Simulation summary

PBE0@PBE run on trigonal Mg3CdZn2O6 [P3m1, no. 156] finished: calculated energy gap = 3.20 eV
GGA-PBE run on monoclinic MnVAs2Br2 [Pm, no. 6] finished: calculated energy gap = 0.00 eV
r²SCAN+D3(BJ) run on SbIn2P3 [P-6m2] finished: calculated energy gap = 0.00 eV
r²SCAN+rVV10 run on rhombohedral GaAlN2 [R3m, no. 160], 12% unlike-species pairs, R3m ordering finished: calculated energy gap = 2.76 eV
GFN1-xTB (tight binding) run on NbWS4, 2D slab, +1.2% equibiaxial in-plane strain finished: calculated energy gap = 0.00 eV
HSE run on tetragonal In5As4Sb [I-4m2, no. 119], sheared by +0.75% between the [100] and [001] axes finished: calculated energy gap = 0.29 eV
r²SCAN run on tetragonal MgNd [P4/mmm, no. 123], (001)-plane biaxial strain: -2% finished: calculated energy gap = 0.00 eV
GW (G0W0 from PBE) run on tetragonal CdHgBr4 [P-4m2, no. 115], +1.5% biaxial strain in (001), no Poisson relaxation finished: calculated energy gap = 3.19 eV
r²SCAN run on orthorhombic Y3Sc4GaN8 [Pmmm, no. 47], +2% axial strain along [100] at fixed cross-section finished: calculated energy gap = 0.55 eV
LDA run on orthorhombic Hf3ZrO8 [Pmm2, no. 25] finished: calculated energy gap = 4.30 eV
GGA-PBEsol run on trigonal InGa2As2Sb [P3m1, no. 156] finished: calculated energy gap = 0.00 eV
HSE run on trigonal InBNP [P3m1, no. 156] finished: calculated energy gap = 0.70 eV
HSE06@PBE run on In6WO12 [R-3], +0.75% biaxial strain in the (0001) plane finished: calculated energy gap = 3.65 eV
GGA-PBE run on monoclinic ZrSi3O8 [P2/m, no. 10] finished: calculated energy gap = 1.33 eV
PBE+D3(BJ) run on monoclinic Ge3Si3N8 [C2, no. 5], uniaxially strained by +1.6% along [001] finished: calculated energy gap = 3.11 eV
HSE run on PTeAsSe2, 2D slab, +1.5% in-plane uniaxial strain perpendicular to the shortest lattice vector (remark: doubtful: the k-points may have missed a band edge, or a crossing of bands) finished: calculated energy gap = 0.40 eV
PBE0@PBE run on rhombohedral TlAsF6 [R-3, no. 148] finished: calculated energy gap = 7.02 eV
WC run on V2S3Se, 2D slab, +4% equibiaxial in-plane strain finished: calculated energy gap = 0.00 eV
HSE06@PBE run on monoclinic Na4RuIrO6 [C2, no. 5], uniaxially strained by +1.5% along [100] finished: calculated energy gap = 0.93 eV
GGA-PBE run on trigonal Ta3Nb3V2N8 [P3m1, no. 156], uniaxially strained by -3% along [11-20] finished: calculated energy gap = 0.00 eV
optB88-vdW run on trigonal LiAg2 [P-3m1, no. 164] finished: calculated energy gap = 0.00 eV
GGA-PBE run on rhombohedral MgZn3O4 [R3m, no. 160], (10-10)-plane biaxial strain: -0.5% finished: calculated energy gap = 1.03 eV; vs measured: MgZn3O4 (alloy, P63mc): band gap 3.83 eV (film, optical absorption)
GGA-PBE run on tetragonal Rb [I4_1/amd, no. 141] finished: calculated energy gap = 0.00 eV; vs measured: Rb (Im-3m): band gap 0 eV (a metal, no gap)
GGA-PBE run on monoclinic InGa4PAs4 [Cm, no. 8] (remark: doubtful: the gap is so narrow that the bands may be crossed or inverted) finished: calculated energy gap = 0.13 eV
HSE06@PBE run on orthorhombic Ga2PAs [Pmm2, no. 25] finished: calculated energy gap = 1.80 eV; vs measured: Ga2PAs (alloy, F-43m): band gap 2.0 eV (300 K)
GGA-PBEsol run on trigonal WMo3N4 [P3m1, no. 156], 12% unlike-species pairs, P3m1 ordering finished: calculated energy gap = 0.00 eV
GW (G0W0 from PBEsol) run on rhombohedral B6N5P [R3, no. 146], -3.6% biaxial strain in (0001), no Poisson relaxation finished: calculated energy gap = 4.33 eV
HSE06@PBE run on trigonal BaZn2PAs [P3m1, no. 156] finished: calculated energy gap = 1.09 eV
GW (G0W0 from PBE) run on 3C-AlN finished: calculated energy gap = 4.63 eV; vs measured: band gap 5.34 eV (zincblende)
HSE run on rhombohedral ScInAlGaO6 [R3, no. 146], (0001)-plane biaxial strain: -2.25% finished: calculated energy gap = 4.99 eV
r²SCAN run on monoclinic K6Si2O7 [P2_1/c, no. 14], at 8 gigapascals finished: calculated energy gap = 5.00 eV
r²SCAN run on YNbB4 [Pmmm] finished: calculated energy gap = 0.00 eV